Computed values

Calculations on Ag2Ge3 (space group P63/mmc) with DFT-LDA yield a N(E) within ~0.2 eV of EF of 0.440 states/eV per atom. With AM05, we obtain for Al6Cu3Ag (space group P3m1) a N(E) within ~0.2 eV of EF of 0.261 states/eV per atom. Calculations on CoIrLaO6 (space group P312) (under 8 GPa pressure) with r2SCAN meta-GGA yield a N(E) within ~0.2 eV of EF of 0.165 states/eV per atom, a near-EF spin polarization of 3.04 % and a highest spin moment of any atom of 1.337 μ_B. Calculations on WV2SiGe5 (space group P1) (-2.4% strain applied along the [010] axis) with HSE06 hybrid DFT yield a N(E) within ~0.2 eV of EF of 0.266 states/eV per atom, a strain energy per atom of 8.358 meV atom⁻¹ and a uniaxial stress (tension positive) of -7.915 GPa. Calculations on U2Pd2Sn (space group P4/mbm) with r2SCAN meta-GGA yield a N(E) within ~0.2 eV of EF of 1.139 states/eV per atom, a near-EF spin polarization of 43.49 % and a highest spin moment of any atom of 2.394 μ_B. In experiments on it, the ordered moment is 2 μB (for U, 10 K, neutron diffraction). Calculations on RuCsO3 (space group R-3m) with DFT (PBEsol) yield a N(E) within ~0.2 eV of EF of 0.458 states/eV per atom. With rVV10, we obtain for RuTa5 (space group Cmmm) a N(E) within ~0.2 eV of EF of 0.818 states/eV per atom. Calculations on ordered Cs1.5Rb1.5Bi (space group P3m1) (under biaxial strain of +0.8% in the (0001) plane) with vdW-DF2 yield a N(E) within ~0.2 eV of EF of 0.752 states/eV per atom.